First-principles data

Formula	Space group	Case	experimental value	Theory	Remark	Result
AgPdSn	F-43m	at the lattice parameters of AgAuSn	-	PET-OMat-S (machine-learned potential)	-	longitudinal sound velocity v_l (polycrystalline) 2.884 km/s; isotropic aggregate V_S 0.935 km/s; Debye temperature derived from elastic moduli 111.1 K
tetragonal scheelite BiVO4	I41/a	-0.8% biaxial strain in the (001) plane	-	WC	-	electron effective mass 1.00 m₀
Hf5Pb	Cmmm	on the lattice of Nb5Pb	-	AM05	-	average DOS within approximately ±0.2 eV of the Fermi level 1.241 states/eV per atom
orthorhombic BeSiN2	Pna21	-1.6% uniaxial strain along [010]	unstrained BeSiN2 (Pna21): volume = 8.36 Å³/atom (diffraction)	PET-OMAD-S (machine-learned potential)	-	mean atomic volume 8.3 A^3/atom
Ti4NiGaN2	P-6m2	under uniaxial strain of -1.5% in the [1-100] direction, other dimensions fixed	-	LAK	-	average DOS within approximately ±0.2 eV of the Fermi level 0.609 states/eV per atom
W2B (ditungsten boride)	I4/mcm	-	volume = 12.26 Å³/atom (diffraction)	r²SCAN	-	mean atomic volume 12.3 A^3/atom
Hf2SnO	Cc	-	-	HSE	without LO-TO splitting	maximum zone-center phonon frequency (no LO-TO splitting) 533 1/cm
CrPd2Zn6	C2/m	-	-	vdW-DF-C09	doubtful: it includes the strain energy of another functional's geometry	heat of formation -0.18 eV/atom
ZrNbC2	P4/mmm	-	-	r²SCAN	-	average DOS within approximately ±0.2 eV of the Fermi level 0.298 states/eV per atom; average Fermi velocity 7.152 10⁵ m/s
Ti3Ir2NiIn2Si	Amm2	-	-	SevenNet-l3i5 (machine-learned potential)	-	G_H 40.48 GPa; E_Hill 109.7 GPa; Poisson's ratio (Hill) 0.355; longitudinal sound velocity v_l (polycrystalline) 4.297 km/s; isotropic aggregate V_S 2.035 km/s; Debye temperature derived from elastic moduli 270.9 K
MoMnFeGa	F-43m	-	-	HSE	-	calculated VBM–CBM gap 0.00 eV
HfTi2PdNi3As4	Pm	-	-	r²SCAN	-	mean atomic volume 15.5 A^3/atom
GdH3 (gadolinium trihydride)	P63/mmc	-1% equibiaxial strain in (0001)	-	mBEEF	-	average DOS within approximately ±0.2 eV of the Fermi level 0.019 states/eV per atom; largest local magnetic moment (spin contribution) 6.847 Bohr magnetons; strain energy per atom 1.706 meV/atom; mean in-plane stress (negative in compression) -2.387 GPa
Sr2Y4Au4ZnAgIn6	Imm2	-	-	r²SCAN+rVV10	doubtful: it includes the strain energy of another functional's geometry	heat of formation -0.71 eV/atom
Li3TeS3F	R3m	-	-	SevenNet-l3i5 (machine-learned potential)	-	c44 1.89 GPa; Poisson's ratio (Hill) 0.349
alpha-Ti3Au	-	-	volume = 17.83 Å³/atom (diffraction)	r²SCAN+rVV10	-	mean atomic volume 16.5 A^3/atom
LiLa2AgO2Te2	P-4m2	-	-	EV93	doubtful	electron effective mass 1.11 m₀
CuAlSiTe4	I-4	-2% equibiaxial strain in (001)	-	GGA-PBEsol	-	strain energy per atom 2.917 meV/atom; mean in-plane stress (negative in compression) -0.848 GPa
TlGaF6	R-3	-1.5% equibiaxial strain in (0001)	-	HSE	-	lattice constant a 5.230 angstrom; lattice parameter c 14.21 angstrom; ρ 5.745 g/cm³; average distance from each atom to its closest neighbor 1.931 angstrom; minimum first-shell coordination distance d_min of Tl 2.164 angstrom; longest Tl–neighbour distance in the first coordination sphere 2.164 angstrom
Hf4Mo	Fmmm	-	-	r²SCAN+SOC	doubtful: it includes the strain energy of another functional's geometry	total energy with respect to the R-3m structure 115.1 meV/atom
Sr2GaP2O8F2	P21/c	biaxially strained by +1.5% in the (001) plane, cell otherwise fixed	-	GGA-PBEsol	-	lowest Γ-point phonon frequency excluding acoustic modes (imaginary reported as negative) 56.61 1/cm
Cs2LiRhF6	P-3m1	-	-	SevenNet-l3i5 (machine-learned potential)	-	bulk modulus B_0 20 GPa
C3H3BrO2	Cmc21	at 4 GPa	C3H3BrO2 (Cmc21): a = 6.503, b = 10.85, c = 6.429 Å (291 K, diffraction, on the paper's own axes)	HSE06+D3	-	lattice constant a 5.771 angstrom; unit-cell edge length b 10.09 angstrom; lattice parameter c 6.290 angstrom; ρ 2.737 g/cm³; average distance from each atom to its closest neighbor 1.204 angstrom; minimum first-shell coordination distance d_min of H 1.016 angstrom
Pb2CaB6O12	R-3	-0.75% equibiaxial strain in (0001)	-	r²SCAN+rVV10	-	mean atomic volume 11.5 A^3/atom